First-principles data

TaNb2WRu2 (P4mm), +0.75% biaxial strain in the (110) plane; TPSS; D(E) averaged from about 0.2 eV below to about 0.2 eV above E_F 0.844 states/eV per atom
Nb₃CN₂ (P6̄m2, No. 187); r²SCAN; D(E) averaged from about 0.2 eV below to about 0.2 eV above E_F 0.397 states/eV per atom
In4PbSi (R3m); r2SCAN+rVV10; D(E) averaged from about 0.2 eV below to about 0.2 eV above E_F 0.382 states/eV per atom
Co5Cu (P-62m); vdW-DF2; D(E) averaged from about 0.2 eV below to about 0.2 eV above E_F 0.711 states/eV per atom; spin polarization around the Fermi energy -60.68 %; maximum spin magnetic moment on a single atom 1.595 μ_B
CoCu (Pm-3m); GGA-PBE; D(E) averaged from about 0.2 eV below to about 0.2 eV above E_F 0.848 states/eV per atom; mean magnitude of the group velocity on the Fermi surface 3.344 10⁵ m/s; spin polarization around the Fermi energy -66.41 %; maximum spin magnetic moment on a single atom 1.453 μ_B
MoCrC₂ (P3̄m1, No. 164); LDA; D(E) averaged from about 0.2 eV below to about 0.2 eV above E_F 0.434 states/eV per atom; mean magnitude of the group velocity on the Fermi surface 3.090 10⁵ m/s
W (Im-3m), -1.5% biaxial strain in the (110) plane, other dimensions held; GGA-PBEsol; D(E) averaged from about 0.2 eV below to about 0.2 eV above E_F 0.450 states/eV per atom; mean magnitude of the group velocity on the Fermi surface 8.496 10⁵ m/s; ΔE vs. the undeformed cell 17.42 meV atom⁻¹; mean biaxial stress (tension positive) -12.31 GPa
TaWCN (R3m, No. 160); GGA-PBE; D(E) averaged from about 0.2 eV below to about 0.2 eV above E_F 0.320 states/eV per atom; mean magnitude of the group velocity on the Fermi surface 6.748 10⁵ m/s
ordered W₀.₃₇₅Mo₀.₆₂₅ (Cmm2, No. 35), +2.4% strain applied along the [100] axis; GGA-PBEsol; D(E) averaged from about 0.2 eV below to about 0.2 eV above E_F 0.608 states/eV per atom; ΔE vs. the undeformed cell 9.941 meV atom⁻¹; uniaxial tensile stress (negative in compression) 8.879 GPa
NiAs-type ZrTe (P63/mmc); revTPSS; D(E) averaged from about 0.2 eV below to about 0.2 eV above E_F 0.295 states/eV per atom; total-energy difference E − E_Pnma 10.34 meV atom⁻¹
pyrolusite (MnO₂); GGA-PBEsol; D(E) averaged from about 0.2 eV below to about 0.2 eV above E_F 0.245 states/eV per atom; maximum spin magnetic moment on a single atom 2.422 μ_B; vs experiment: ordered moment 2.34 μB (for Mn)
TaNbV3Mn (R3m), +2% biaxial strain in the (0001) plane, other dimensions held; GGA-PBEsol; D(E) averaged from about 0.2 eV below to about 0.2 eV above E_F 0.513 states/eV per atom
ZrSi2-type HfSi₂; r²SCAN; D(E) averaged from about 0.2 eV below to about 0.2 eV above E_F 0.225 states/eV per atom
HfTlAlBi₂ (P4̄m2, No. 115); GGA-PBE; D(E) averaged from about 0.2 eV below to about 0.2 eV above E_F 0.733 states/eV per atom
HfWN₂ (P3̄m1, No. 164); r²SCAN; D(E) averaged from about 0.2 eV below to about 0.2 eV above E_F 0.198 states/eV per atom; mean magnitude of the group velocity on the Fermi surface 4.382 10⁵ m/s
TiNbCu₄ (Amm2, No. 38), ε_biax = +1% in the (001) plane; LDA (VWN); D(E) averaged from about 0.2 eV below to about 0.2 eV above E_F 0.664 states/eV per atom
CuPtS₂ (P3̄m1, No. 164); TPSS; D(E) averaged from about 0.2 eV below to about 0.2 eV above E_F 0.498 states/eV per atom; mean magnitude of the group velocity on the Fermi surface 5.197 10⁵ m/s
LaRhGe₃ (I4mm, No. 107), ε_biax = +1.5% in the (110) plane; r²SCAN; D(E) averaged from about 0.2 eV below to about 0.2 eV above E_F 0.302 states/eV per atom; ΔE vs. the undeformed cell 4.752 meV atom⁻¹; mean biaxial stress (tension positive) 2.677 GPa
TiTaO₄ (P4̄m2, No. 115), at 12 gigapascals; r²SCAN; D(E) averaged from about 0.2 eV below to about 0.2 eV above E_F 0.447 states/eV per atom; spin polarization around the Fermi energy 80.09 %; maximum spin magnetic moment on a single atom 0.607 μ_B
YVCoAu (Amm2, No. 38), at 2.5 gigapascals; GGA-PBEsol; D(E) averaged from about 0.2 eV below to about 0.2 eV above E_F 0.695 states/eV per atom; mean magnitude of the group velocity on the Fermi surface 2.303 10⁵ m/s
MoZrS4, sheet, on the lattice of HfZrS4; GGA-PBE; D(E) averaged from about 0.2 eV below to about 0.2 eV above E_F 0.445 states/eV per atom; spin polarization around the Fermi energy 89.30 %; maximum spin magnetic moment on a single atom 1.923 μ_B
SnCl5, sheet; LDA; D(E) averaged from about 0.2 eV below to about 0.2 eV above E_F 0.728 states/eV per atom
TlAgSe (P4/mmm, No. 123), at 15 gigapascals; LDA; D(E) averaged from about 0.2 eV below to about 0.2 eV above E_F 0.398 states/eV per atom
ordered HfBr₁.₅Cl₁.₅ (Cm, No. 8), ε_biax = -2% in the (001) plane; PBE+D3(BJ); D(E) averaged from about 0.2 eV below to about 0.2 eV above E_F 0.645 states/eV per atom; ΔE vs. the undeformed cell 6.082 meV atom⁻¹; mean biaxial stress (tension positive) -1.849 GPa